Computed values

Task: estimate the DFT (PBEsol) result for tetragonal Pt-Al compound PtAl5 [P4/mmm, no. 123] (remark: without LO-TO splitting).
Answer: highest optical phonon frequency at Γ 317 cm⁻¹

Task: estimate the DFT (PBE) result for AuIn2Sn [P-6m2].
Answer: V/N 25.7 Å3/atom

Task: estimate the hybrid DFT (HSE06) result for tetragonal LiZnPS4 [I-4, no. 82] (external pressure of 4.5 GPa).
Answer: theoretical lowest direct bandgap 4.023 eV

Task: estimate the rev-vdW-DF2 result for AuCu3-type LuPd3.
Answer: D(E) averaged from about 0.2 eV below to about 0.2 eV above EF 0.620 states/eV per atom and average electron speed at the Fermi level 3.988 10⁵ m/s

Task: estimate the DFT (PBE) result for rhombohedral Ti2CN [R3m, no. 160].
Answer: V/N 12.6 Å3/atom

Task: estimate the PET-OMat-S (machine-learned potential) result for InAl2P2As [P3m1].
Answer: bulk modulus 69 GPa

Q: What does DFT (LDA) give for hcp Mg?
A: The V/N is 21.6 Å3/atom.
In the lab, it shows a volume of 23.24 Å³/atom (diffraction).

Q: What does rev-vdW-DF2 give for cubic Ta3AlC (tantalum aluminum carbide) [Pm-3m, no. 221]?
A: The Poisson's ratio (Hill) is 0.484, the polycrystalline P-wave velocity is 4.243 km/s, the transverse acoustic velocity vT in polycrystalline form is 0.757 km/s and the Debye characteristic temperature from elastic data is 103.1 K.

Q: What does DFT (PBEsol) give for ZnSe (zinc selenide) ((001) plane strained biaxially by +1.6%) (remark: without LO-TO splitting)?
A: The highest optical phonon frequency at Γ is 205 cm⁻¹.
Measurements on unstrained ZnSe (zinc blende, F-43m) find a highest zone-centre phonon of 205 cm⁻¹ (powder, 300 K, Raman scattering).

Q: What does GFN1-xTB (tight binding) give for tetragonal InGaN2 (indium gallium nitride) [P-4m2, no. 115] (+2.4% axial strain along [001] at fixed cross-section)?
A: The energy difference ΔE with respect to the unstrained lattice is 3.093 meV atom⁻¹ and the uniaxial tensile stress (negative in compression) is 2.756 GPa.

Q: What does PET-OMAD-S (machine-learned potential) give for InTe [Fm-3m] (remark: without LO-TO splitting)?
A: The highest optical phonon frequency at Γ is 88 cm⁻¹.

Q: What does DFT (LDA) give for RuIr [P4/mmm]?
A: The D(E) averaged from about 0.2 eV below to about 0.2 eV above EF is 0.855 states/eV per atom and the average electron speed at the Fermi level is 7.299 10⁵ m/s.

Task: estimate the LAK result for tetragonal SnSiO4 [I-4, no. 82].
Answer: V/N 17.9 Å3/atom

Q: What does DFT (r2SCAN) give for rocksalt BaSe?
A: The theoretical E_gap is 2.39 eV.
Experiment gives BaSe (Fm-3m) a band gap of 3.6 eV.

Task: estimate the EAM (force field) result for cubic TiAl3 (remark: doubtful: the cell and its end members may not have kept one structure).
Answer: mixing enthalpy (reference states: Al and Ti, both in space group Fm-3m) -306.3 meV atom⁻¹

Q: What does DFT (PBEsol) give for CoCuAl3 [P3m1]?
A: The ΔHf is -0.41 eV per atom.